Calculated properties

GW (G0W0 from HSE06) run on Pb2SeTe (Pmn21) finished: calculated direct band gap = 0.999 eV [measured: PbSe0.5Te0.5 (alloy, Fm-3m): band gap 0.3 eV (300 K, optical gap)]
DFT-HSE06 run on Cs4MgAs2 (R-3m) finished: calculated band gap = 0.98 eV
DFT-r2SCAN run on Zr8CuNiGa2 (P422) finished: mean density of states in a window of roughly ±0.4 eV centred on EF = 1.160 states/eV per atom
DFT-HSE06 run on YBiO2Se (Cmcm) finished: cell parameter a = 5.441 Å, unit-cell parameter b = 12.08 Å, c-axis length = 5.435 Å, density ρ = 7.603 g/cm3, mean nearest-neighbor separation = 2.458 Å, shortest O–neighbor distance in the first coordination shell = 2.252 Å
rSCAN run on Pb3HfMn2O9 (P-3m1) finished: hole effective mass (harmonic mean over directions) = 0.584 m_0, max. atomic spin moment ms = 2.711 μB
DFT-r2SCAN run on Co3PtCu4 (P2/m) finished: net magnetization = 0.73 Bohr magnetons per atom
OFR2 run on NbCrB2 (Amm2) finished: mean atomic volume = 9.8 Å3/atom
DFT-HSE06 run on fcc cobalt, -3% uniaxial strain parallel to [001] finished: calculated band gap = 0.00 eV [measured: unstrained Co (A1, Fm-3m): band gap 0 eV (metallic, no gap)]
HSE06+D3(BJ) run on C6H8Al2O4 (P-1) finished: CBM effective mass = 0.79 m_0
r2SCAN+rVV10 run on TiSn3S7Te (P3m1), -1.2% uniaxial strain parallel to [11-20] finished: mean atomic volume = 23.1 Å3/atom
r2SCAN+D3(BJ) run on C10H9NO2 (P21), at 2 GPa finished: lowest zone-center optical phonon frequency (negative if imaginary) = 48.82 1/cm
DFT-HSE06 run on AuNiP (P4/nmm) finished: calculated band gap = 0.00 eV
DFT-r2SCAN run on ScPt6Zn (P4/mmm) finished: enthalpy of formation = -0.76 eV per atom
DFT-r2SCAN run on Ga2Al5Sb7 (R3m) finished: hole effective mass (harmonic mean over directions) = 0.161 m_0
DFT-PBEsol run on Pt2Ir3Al5 (P4/mmm) finished: calculated band gap = 0.00 eV
DFT-r2SCAN run on La2FeAlO6 (C2/m), under biaxial strain of +3% in the (001) plane finished: max. atomic spin moment ms = 4.105 μB, energy difference ΔE with respect to the unstrained lattice = 22.50 meV atom⁻¹, mean in-plane stress σ∥ (positive = tensile) = 10.17 GPa